1. GeHfO<sub>4</sub> (P6<sub>3</sub>mc, No. 186), (10-10) surface plane, film 5.2 angstroms in thickness: DFT-PBE calculated energy gap 1.0 eV
2. Ga<sub>3</sub>PAsSb (P3m1, No. 156), (11-20) surface plane, film 6.2 angstroms in thickness: DFT (LDA) EA 4.8 eV
3. TiMo (Cmmm, No. 65), (100) surface plane, film 14.3 angstroms in thickness: PBE+rVV10L calculated energy gap 0.0 eV
4. Pt2SSe3 (P3m1), P substituting for S, 1 in 4: DFT (LDA) N(E) within ~0.4 eV of E<sub>F</sub> 0.243 states/eV per atom
5. 4H hexagonal Ag, substitutional platinum impurity (site 1 of 2), 25% Pt-doped: DFT (LDA) N(E) within ~0.4 eV of E<sub>F</sub> 0.354 states/eV per atom
6. Al<sub>2</sub>InGaTeSe<sub>3</sub> (Cm, No. 8): HSE06@PBE calculated energy gap 1.6 eV
7. ordered Ag<sub>2</sub>Se<sub>0.5</sub>Te<sub>0.5</sub> (Pc, No. 7), (010) surface plane, film 4.3 angstroms in thickness: DFT-PBEsol EA 3.7 eV
8. ordered Mg<sub>0.25</sub>Zn<sub>0.75</sub>O (Pm-3m, No. 221), neutral zinc-on-magnesium antisite, vs. pure elements, 32 atoms/cell: PBEsol+D3 (remark: doubtful: it includes the strain energy of another functional's geometry) formation energy 2.9 eV
9. InGaAlP<sub>3</sub> (Cm, No. 8): DFT-PBE compression modulus 72 GPa
10. ordered GaTe<sub>0.5</sub>Se<sub>0.5</sub> (R3m, No. 160), two-dimensional (2D) nanosheet, 1-layer: PBE+D3(BJ) calculated energy gap 1.3 eV; vs experimental value: GaTe0.5Se0.5 (alloy, monoclinic, C2/m): band gap = 1.8 eV (nanostructure, photoluminescence)
11. InGa2N3 (Imm2), (010) surface, 20.0 Å film: DFT-PBE EA 5.1 eV
12. ordered Ge<sub>0.5</sub>Si<sub>0.5</sub>O<sub>2</sub> (Cmmm, No. 65), (100) surface plane, film 12.3 angstroms in thickness: PBE0@PBE calculated energy gap 5.7 eV